Calculated properties

Heusler TiRu2Al in Fm-3m, neutral titanium on the ruthenium site, periodic cell with 32 atoms by r2SCAN meta-GGA (remark: doubtful) => density of states within about 0.4 eV of the Fermi level 0.577 states/eV per atom
Mo6SnS8 in R-3, selenium substituting for sulfur (3-fold site), dopant: Se, 12.5% by DFT (PBEsol) => lattice constant a 9.057 Å, lattice constant c 11.48 Å, mean distance from the doped site to its 3 nearest neighbours 2.496 Å, change in volume per atom 1.292 %
Ti2CO2 in I-4m2, sheet, 3 layers by PBE+D3(BJ) (remark: doubtful) => hole mass (harmonic mean over directions) 2.482 m_e
CuZn2GaS4 in I-42m, Al substituting for Zn, 1 in 8 by MACE-MPA-0 (machine-learned potential) => substitution energy -0.30 eV
TaTiAl8 in P2/m, (110) surface, 5.1 Å film by DFT (PBE) => mean distance to the nearest neighbour 2.611 Å, distance between the film's outermost nuclei 3.934 Å, shortest distance between two atoms 2.574 Å
L12 NbCo3, (111) surface, 10.3 Å thin film by DFT (PBEsol) => work function 4.98 eV
HfZrTi2Si8 in Cm, vanadium substituting for titanium, site fraction 1/4 by DFT-LDA (remark: doubtful: it includes the strain energy of another functional's geometry) => substitution energy 1.07 eV
GaAlPSb in R3m, (11-20) surface, 4.1 Å thin film by DFT (PBE) => electron affinity 3.53 eV
Ba2BiNbO6 in I4/m by DFT (PBEsol) => static dielectric constant 119.3
SiGe5N8 in I-4 by DFT (PBE) => formation energy -0.14 eV/atom
NiCu2 in Immm, (010) surface, 7.0 Å thin film by r2SCAN meta-GGA => mean distance to the nearest neighbour 2.450 Å, distance between the film's outermost nuclei 5.241 Å, shortest distance between two atoms 2.450 Å
ScGe2SbTe5 in P3m1, neutral tellurium vacancy (next to 6 Ge), 36-atom simulation cell, with respect to the elemental phases by r2SCAN meta-GGA (remark: doubtful: it includes the strain energy of another functional's geometry) => formation energy 2.61 eV
rutile-type SiO2, (001) surface, 4.0 Å thin film by DFT (PBEsol) => electron affinity 4.95 eV; vs expt.: SiO2 (amorphous): electron affinity 0.9 eV (300 K, approximate)
Fe3Co2Al in P4/mmm, neutral carbon interstitial, periodic cell with 24 atoms by r2SCAN+rVV10 => density of states within about 0.4 eV of the Fermi level 0.571 states/eV per atom, spin polarisation near the Fermi level -50.04 %, net spin moment of the cell 43.54 μB, largest spin moment on one atom 2.901 μB
Hg5Se4Te in I-4m2, (100) surface, 6.6 Å thin film by HSE06 hybrid DFT => electron affinity 4.35 eV
CuAl2-type CrSb2 in I4/mcm, (101) surface, 8.6 Å thin film by MACE-MPA-0 (machine-learned potential) => surface energy 0.46 J/m2
Pt2GeSi in Pmma by DFT (PBEsol) => density of states within about 0.2 eV of the Fermi level 0.166 states/eV per atom
SiS2 in P42/nmc, two-dimensional crystal, N = 4 layers by RPBE+D3 => electron affinity 3.98 eV
WSSe, two-dimensional crystal by DFT (PBE) (remark: doubtful) => electron affinity 4.06 eV
PtPdGe2 in Pmc21, (010) surface, 6.2 Å thin film by r2SCAN meta-GGA => work function 4.87 eV
Zn3S2Se in Imm2, (100) surface, 5.7 Å thin film by DFT (PBEsol) (remark: doubtful: it includes the strain energy of another functional's geometry) => surface energy 0.61 J/m2
InGaN2 in P3m1, tin substituting for gallium, site fraction 1/9 by DFT (PBE) => lattice constant a 3.423 Å, lattice constant c 5.602 Å, mean distance from the doped site to its 4 nearest neighbours 2.138 Å, change in volume per atom 2.202 %
SiGe in Pmma, (001) surface, 16.6-Å-thick slab passivated with hydrogen by HSEsol => electron affinity 3.59 eV
A15 Nb3Ge, neutral niobium vacancy, supercell size: 32 atoms, chemical potential limit: Ge-rich by r2SCAN meta-GGA (remark: doubtful: it includes the strain energy of another functional's geometry) => formation energy 1.47 eV
CuSe2 in Pa-3 by PET-OMat-S (machine-learned potential) => volume 19.4 Å³/atom; vs expt.: CuSe2 (Pnnm): volume 19.43 Å³/atom (diffraction)
BaSrTi2O6 in P4mm by DFT (PBEsol) => lattice constant a 3.934 Å, lattice constant c 7.952 Å
CdSnMoO6 in P312, (11-20) surface, 8.0 Å film by revTPSS => ionization energy 7.26 eV
diaspore (HAlO2) in Pnma, (110) surface, 6.9 Å film by HSE06 hybrid DFT => ionization energy 7.16 eV
Bi3SbTe6 in Cm, two-dimensional crystal, N = 3 layers by PBE+D4 (remark: doubtful) => ionization energy 4.87 eV
WPt2 in Immm, Ta substituting for W, 1 in 9 by r2SCAN meta-GGA => substitution energy -1.49 eV
Ru2PAs in Pmc21, (010) surface, 6.5 Å thin film by DFT (PBEsol) => work function 4.07 eV
ScNbSi2 in Pmn21, (100) surface, 3.7 Å thin film by DFT (PBEsol) => electron affinity 4.13 eV